Computed values

| crystal | space group | system | experiment | method | remark | result |
|---|---|---|---|---|---|---|
| Mg2Al5 | I4/mmm | -1.2% uniaxial strain along [110] | - | DFT-PBEsol | - | mean strain normal to the load axis 0.380 % |
| orthorhombic silver zinc tin sulfide | Pmn21, no. 31 | - | - | PET-MAD-S 1.6 (machine-learned potential) | without LO-TO splitting | highest-frequency Γ mode without LO–TO splitting 337 cm⁻¹ |
| tetragonal intermetallic Ag3Al5 | P4/mmm, no. 123 | biaxially strained by +3% in the (001) plane | - | r2SCAN+D3(BJ) | - | density of states within about 0.2 eV of the Fermi energy 0.331 states/eV per atom |
| InAlGa2As4 | Cm | on the lattice of InAlGa2P4 | - | DFT-PBE | - | average nearest-neighbor distance ⟨d_NN⟩ 2.409 angstrom; mean bond length between the As site and its 4 nearest neighbours 2.435 angstrom |
| Mo3SiC4 | P-43m | - | - | DFT-PBE | - | volume 12 Å³/atom |
| MoSTe | R3m | +1.5% biaxial strain in the (0001) plane | - | PBE+D3(BJ) | - | volume 21 Å³/atom |
| monoclinic Mg4 O8 Si1 Sn1 | P2/m, no. 10 | - | - | DFT-PBEsol | - | volume 10 Å³/atom |
| Cu2InGaSe4 | I-4 | +1.5% shear strain between [001] and [100] | - | PET-OMat-S (machine-learned potential) | - | E_strained − E_unstrained 0.533 meV atom⁻¹; stress in shear 0.486 GPa |
| hexagonal copper indium diselenide | P63/mmc, no. 194 | - | CuInSe2 (I-42d): highest zone-centre phonon = 212 cm⁻¹ (unpolarised far-infrared reflectivity) | r2SCAN+D4 | without LO-TO splitting | highest-frequency Γ mode without LO–TO splitting 328 cm⁻¹ |
| monoclinic Zr3Nb2O10 (zirconium niobium oxide) | C2/m, no. 12 | under uniaxial strain of -0.8% in the [100] direction | - | DFT-PBEsol | - | largest O–ligand distance in the first coordination shell 2.553 angstrom; mean strain normal to the load axis 0.317 % |
| trigonal Mo1 S3 Se1 W1 | P3m1, no. 156 | biaxially strained by -0.8% in the (0001) plane | - | DFT (LDA) | - | volume 17 Å³/atom |
| trigonal Ag3 As1 Ca3 P2 | P3, no. 143 | - | - | PET-OMat-S (machine-learned potential) | - | aggregate shear-wave velocity V_S 2.728 km/s; Debye temperature (elastic) 328.1 K |
| monoclinic Ge1 O8 Ti3 | C2, no. 5 | - | - | DFT-PBEsol | doubtful | orientationally averaged effective hole mass (harmonic average) 1.591 mₑ |
| WZ gallium arsenide | - | - | GaAs (zincblende, F-43m): band gap = 1.4 eV | DFT-PBE | - | theoretical min. direct gap 0.390 eV |
| hexagonal TiWN2 (titanium tungsten nitride) | P-6m2, no. 187 | biaxially strained by +1% in the (0001) plane | - | DFT-PBEsol | - | a-axis length 2.896 angstrom; unit-cell parameter c 5.388 angstrom; volumetric mass density 11.02 g/cm³; average nearest-neighbor distance ⟨d_NN⟩ 2.137 angstrom; smallest first-neighbour distance of nitrogen 2.128 angstrom; largest N–ligand distance in the first coordination shell 2.167 angstrom |
| CsRbGa2BrCl5 | Imm2 | - | - | DFT (LDA) | - | ΔH_f -1.6 eV atom⁻¹ |
| trigonal S2 Se2 Ta1 W1 | P3m1, no. 156 | under uniaxial strain of +2.4% in the [1-100] direction | - | PBE+D3(BJ) | - | volume 20 Å³/atom |
| trigonal Sc2InGaN4 (scandium indium gallium nitride) | P3m1, no. 156 | P3m1 ordering, 10% unlike pairs | - | DFT-PBE | - | energy relative to the P3m1 ordering with 40% unlike pairs -8.801 meV atom⁻¹ |
| monoclinic ZrTa3WC5 (zirconium tantalum tungsten carbide) | Cm, no. 8 | biaxially strained by +0.75% in the (010) plane | - | DFT-PBEsol | - | volume 11 Å³/atom |
| hexagonal gallium bismuthide | P63/mmc, no. 194 | - | - | DFT-PBE | - | volumetric mass density 8.573 g/cm³; average nearest-neighbor distance ⟨d_NN⟩ 3.015 angstrom; a-axis length 4.036 angstrom; unit-cell parameter c 7.653 angstrom; minimum nearest-neighbour distance for Bi 3.015 angstrom |
| PdNi2 | P63/mmc | - | - | PET-OMat-S (machine-learned potential) | - | volume 13 Å³/atom |
| tetragonal InGa4N5 (indium gallium nitride) | I-4, no. 82 | - | - | MACE-MPA-0 (machine-learned potential) | - | ΔH_f -0.4 eV atom⁻¹ |
| cubic distrontium silicide | - | - | - | DFT-r2SCAN | - | Voigt–Reuss–Hill shear modulus 19.84 GPa; Young's modulus (Voigt–Reuss–Hill average) 49.10 GPa; elastic constant C11 70.58 GPa; elastic constant C12 11.45 GPa; elastic constant C44 15.11 GPa |
| trigonal intermetallic PdCo | P-3m1, no. 164 | biaxially strained by -1% in the (0001) plane | - | DFT-PBE | not the ground state; doubtful: the average over energy may be far from the value at the Fermi level itself, and can even change the other way | density of states within about 0.4 eV of the Fermi energy 1.042 states/eV per atom |